DFT results

tetragonal MgAl2GeN4 [I-42m] was studied in N12-SX, where its calculated band gap equals 4.78 eV.
Within HSE06 hybrid DFT, a (010)-oriented surface of monoclinic Sr2UCu2S5 [C2/m] (3.9 Å thick layer) is found to have a calculated band gap of 2.51 eV.
MgHgZn2Te3Se [Cm] was studied in WC, where its calculated band gap equals 0.72 eV.
cubic Ti12Zn3Sn [Im-3m] was studied in HSE06 hybrid DFT, where its calculated band gap equals 0.00 eV.
A (10-11)-oriented surface of AlB2-type CrB2 [P6/mmm] (5.8 Å thick layer) was studied in r2SCAN meta-GGA, where its calculated band gap equals 0.00 eV. In the lab, bulk CrB2 (P6/mmm) shows a band gap of 0 eV (a metal, no gap).
Within HSEsol+SOC, rhombohedral CoPt2Al4 [R-3m] is found to have a calculated band gap of 0.00 eV.
The (001) surface of Cu2ZrSSeTe [C2/m] (21.1 Å film) was studied in HSE06 hybrid DFT, where its calculated band gap equals 0.94 eV.
Within DFT-LDA, HfMn2P2 [I4/mmm] is found to have a calculated band gap of 0.00 eV.
Within HISS, the (11-20) surface of Ir [R-3m] (10.8 Å film) is found to have a calculated band gap of 0.00 eV. Experimentally, bulk Ir (Fm-3m) has a band gap of 0 eV (a metal, no gap).
Within HSE06 hybrid DFT, monoclinic Ag2SbF8 [C2/m] is found to have a calculated band gap of 0.00 eV.
rutile SnO2 [P42/mnm] was studied in r2SCAN meta-GGA, where its calculated band gap equals 1.73 eV. Measurements on it find a band gap of 3.6 eV (0 K).
Within HSE06 hybrid DFT, a (110)-oriented surface of monoclinic Tl4ZrTe4 [C2/m] (8.1 Å thick layer) is found to have a calculated band gap of 1.48 eV.
The (100) surface of Y5SiSe5 [C2/m] (18.2 Å film) was studied in HSE12, where its calculated band gap equals 0.00 eV.
Within HSE06 hybrid DFT, a (11-20)-oriented surface of trigonal CsAgTeCl6 [P312] (3.5 Å thick layer) (remark: doubtful: a missing or small moment may come from starting with too little spin, or none) is found to have a calculated band gap of 0.53 eV.
A (100)-oriented surface of tetragonal ordered In0.5Al0.5Sb [P-4m2] (6.7 Å thick layer) was studied in HSE06 hybrid DFT, where its calculated band gap equals 0.53 eV.
orthorhombic Cu3Au5In [Imm2] was studied in DFT (PBEsol), where its calculated band gap equals 0.00 eV.
A (010)-oriented surface of monoclinic CsTlTeSe2 [C2/m] (10.7 Å thick layer) was studied in HSE06 hybrid DFT, where its calculated band gap equals 1.60 eV.
Within DFT (PBEsol), tetragonal SrCa2Ga2 [P4/mbm] is found to have a calculated band gap of 0.00 eV.
A (010)-oriented surface of orthorhombic Ba3Al4 [Immm] (12.7 Å thick layer) was studied in r2SCAN meta-GGA, where its calculated band gap equals 0.00 eV.
Within HISS, the (11-20) surface of Sc3HfC2S2 [P3m1] (5.1 Å film) is found to have a calculated band gap of 0.00 eV.
PbN3Br [P21/m] was studied in HSE06 hybrid DFT, where its calculated band gap equals 3.91 eV.
Within MS0, a (10-10)-oriented surface of trigonal ordered Ba0.5Sr0.5 [P-3m1] (14.7 Å thick layer) is found to have a calculated band gap of 0.00 eV.
Within HSE06 hybrid DFT, a (100)-oriented surface of monoclinic Fe4Pt2Pd2Ni [C2/m] (16.1 Å thick layer) is found to have a calculated band gap of 0.00 eV.
Within DFT-LDA, BaSrGeS4 [P21/m] is found to have a calculated band gap of 2.35 eV.
Within DFT-LDA, MgZn2Cd3S2Se4 [Cm] is found to have a calculated band gap of 0.86 eV.
Within GW (G0W0 from r2SCAN), tetragonal Al2S3 [I4_1md] is found to have a calculated band gap of 4.98 eV. Experiment gives Al2S3 (α, P61) a band gap of 4.1 eV (300 K).
monoclinic HfTi2Rh4In [C2/m] was studied in HSE06 hybrid DFT, where its calculated band gap equals 0.00 eV.
Within r2SCAN+D3(BJ)-ATM, a (100)-oriented surface of tetragonal LaAgOSe [P4/nmm] (10.2 Å thick layer) is found to have a calculated band gap of 1.21 eV.
A (100) film of TiTaSi (about 11 Å thick (on the ordered crystal's own axes), with Nb for the outermost Ti) was studied in r2SCAN meta-GGA, where its calculated band gap equals 0.00 eV.
orthorhombic Zn3TeS2 [Cmc2_1] was studied in r2SCAN meta-GGA, where its calculated band gap equals 2.39 eV.
Within AM05, K3NaAu2As2 [Pm] is found to have a calculated band gap of 0.77 eV.
Within HSE06 hybrid DFT, a (100) film of Pt2Pd3Zn2 (about 13 Å thick (on the ordered crystal's own axes)) is found to have a calculated band gap of 0.00 eV.